Calculated properties

[WC] ordered Mg0.5Zn0.5O (R-3m, no. 166), (0001)-plane biaxial strain: +0.75%: calculated minimum vertical band gap = 2.623 eV; vs measured: Mg0.5Zn0.5O (alloy, P63mc): band gap 4.5 eV (film)
[PBE] YLuSi2O7 (C2, no. 5): calculated minimum vertical band gap = 4.773 eV
[PBEsol] ordered ZnSe0.5S0.5 (P-4m2, no. 115): calculated minimum vertical band gap = 1.554 eV
[HSE06@PBE] potassium metaantimonate (Pnma, no. 62), (100)-plane biaxial strain: -2.4% (remark: doubtful: a single step from semilocal orbitals may not be sound here): calculated minimum vertical band gap = 0.723 eV